Crystal, Symmetry, System, experiment, Theory, Volume [Å³ per atom]
ordered AlP0.5As0.375Sb0.125, "P3m1, #156", -, -, PBEsol, 22
aluminum bismuth sulfide (AlBiS2), "C2/c, #15", -, -, optB88-vdW, 23
In2GaN2As, "P3m1, #156", -, -, MS-B86bl, 18
Zr-Au-Al compound ZrAuAl, "F-43m, #216", -1% biaxial strain in the (001) plane, -, WC, 20
PbBe4SSe4, I-4m2, -, -, PBEsol, 19
SnBeSeTe, "P63mc, #186", -, -, rVV10, 28
Ag2GeTe2S, Cmc21, -, -, r²SCAN, 28
Sn6STe5, "P-3m1, #164", at 4 GPa, -, HSE06, 28
titanium gallium oxide (TiGaO3), "R-3, #148", -, -, PBEsol, 10
eta-Mn3N2, -, -0.8% uniaxial strain along [001], -, PET-OMat-S (machine-learned potential), 10
Ru-Pt compound RuPt, "P4/mmm, #123", -, -, r2SCAN+rVV10, 14
D022 VAl3, I4/mmm, +0.5% biaxial strain in the (110) plane, -, MACE-MPA-0 (machine-learned potential), 14
CaClI, P3m1, -, -, r2SCAN+rVV10, 33
ordered Sn2.5Si1.5C, "R3m, #160", -, -, LDA, 19
In2GeS, I-42d, -, -, optB88-vdW, 29
Ti2Pt2S7Te, Cm, -, -, PBEsol, 19
BaYTe2F, "P4/mmm, #123", -, -, LDA, 30
strontium vanadium oxide (SrV2O6), "C2/m, #12", -, SrV2O6 (Pnma): volume = 12.49 Å³/atom (diffraction), PBEsol, 13
lutetium lead chloride (Lu2PbCl2), "R-3m, #166", -, -, rVV10, 28
La4Zn4Ge2InSn, "Imm2, #44", -, -, HSE12s, 25
ω-Nb, P6/mmm, -1.5% uniaxial strain along [1-100], unstrained Nb (Im-3m): volume = 18.56 Å³/atom (diffraction), EAM (force field), 19
Ge2BiGaTe5, "Cm, #8", -, -, vdW-DF2, 37
ZrWSn2S8, C2/m, -, -, r2SCAN+D3(BJ)-ATM+SOC, 23
Hf2NbCN2, "I4/mmm, #139", -, -, SCAN, 11
ordered Sc0.5Ga0.25Al0.25N, "C2/m, #12", -, -, MS0, 10
Sr2Rh3Sn, R-3m, -, -, r2SCAN+D3(BJ)-ATM+SOC, 20
Cu-In compound Cu2In, "Cmcm, #63", -, -, r²SCAN, 15
SiC, C2/m, -3.6% uniaxial strain along [100], unstrained SiC (R3m): volume = 10.33 Å³/atom (diffraction), TPSS, 11
ordered InTe0.5Se0.5, "R3m, #160", -, -, LDA, 30
Cs2NaLi3F6, C2, -, -, PBEsol, 14
vanadium nickel silicide (V2NiSi2), "Immm, #71", -, -, optPBE-vdW, 13
FeAsTe, P21/c, -, -, LDA+U, 17